Computed values

Crystal	Symmetry	Case	Method	Result	experiment
BaAg₂SiSe₂Te₂	Fmm2	uniaxial strain ε = +3% along [001]	WC	theoretical direct band gap 0.775 eV	-
C₆H₅ClN₂	P-1	at a pressure of 6 GPa	HSE06+D3(BJ)	theoretical direct band gap 3.257 eV	-
Cu₂InGaS₄	I-42m	-	LMBJ	theoretical direct band gap 0.917 eV	-
LiLuNiPb	F-43m	-	HISS	theoretical direct band gap 0.973 eV; harmonic mean of the directional hole effective masses 0.167 m_e	-
Na₂LiCu₃C₆	R32	-	DSH	theoretical direct band gap 4.439 eV; median energy of optical transitions 7.693 eV	-
CsPbBr3	P4/mbm	+2.4% biaxial strain in the (001) plane, other dimensions held	DD-RSH-CAM	theoretical direct band gap 3.390 eV	-
wurtzite InP	P63mc	+0.75% shear strain between [0001] and [1-100]	PBEsol	theoretical direct band gap 0.655 eV	InP (P63mc): band gap 1.42 eV (nanostructure, 300 K, photoluminescence)
Cd₇STe₆	I-4m2	at the lattice parameters of Hg₇STe₆	r²SCAN	theoretical direct band gap 1.046 eV	-
PAt₃	R-3	-	DD-r2SCANH	theoretical direct band gap 1.936 eV	-
Ru₂Ge₃	R-3c	ε_biax = +1% in the (10-10) plane	M11	theoretical direct band gap 5.426 eV	unstrained Ru2Ge3 (tetragonal high-temperature phase, P-4c2): band gap 0.34 eV (high-temperature phase, gap derived from resistivity, resistivity vs temperature)
Y6WS12	R-3	-2.4% biaxial strain in the (0001) plane, other dimensions held	HSE06	theoretical direct band gap 1.445 eV; harmonic mean of the directional hole effective masses 0.617 m_e; energy difference ΔE with respect to the unstrained lattice 15.52 meV/atom; average in-plane stress (tensile positive) -4.599 GPa	-
Hg₂Be₃Se₃Te₂	Cm	uniaxial strain ε = -1% along [010]	GW (G0W0 from r2SCAN)	theoretical direct band gap 1.462 eV	-
InHCl2	P21/m	-	DD-RSH-CAM	theoretical direct band gap 4.040 eV	-
C₂₀H₁₉NO₄	P-1	-	HSE06+D3(BJ)	theoretical direct band gap 2.684 eV	-
SrCaMgPAs	Cmc2₁	-	DD-PBE0	theoretical direct band gap 1.980 eV	-
mercury(II) cyanamide	P2₁/c	at a pressure of 8 GPa	Hartree-Fock	theoretical direct band gap 9.496 eV	-
yttrium oxytelluride	I4/mmm	at the lattice parameters of U₂O₂Te	HSE06	theoretical direct band gap 3.130 eV	-
perovskite cesium calcium hydride	-	-	LAK	theoretical direct band gap 3.803 eV	-
InGa₇Te₃Se₅	P3m1	ε_biax = -1.5% in the (0001) plane	GW (G0W0 from r2SCAN)	theoretical direct band gap 1.289 eV	-
Mg₃AsCl₃	Pm	-	revTPSS	theoretical direct band gap 1.827 eV	-
MgZn₃STe₃	Amm2	uniaxial strain ε = -1% along [100]	HSE06	theoretical direct band gap 1.359 eV; harmonic mean of the directional hole effective masses 0.318 m_e; energy difference ΔE with respect to the unstrained lattice 0.550 meV/atom; σ_uniaxial (tensile > 0) -0.586 GPa	-
Ag3AsS4	Pmn21	at 2 GPa	Hartree-Fock	theoretical direct band gap 8.562 eV	-
C₁₆H₁₂Te₂	P2₁	-	r2SCANh	theoretical direct band gap 2.771 eV	-
pavonite (AgBi₃S₅)	-	ε_biax = +3% in the (100) plane, all other strains zero	PBEsol	theoretical direct band gap 0.366 eV	unstrained AgBi3S5 (C2/m): band gap 0.6 eV (polycrystal, 295 K, diffuse reflectance absorption edge)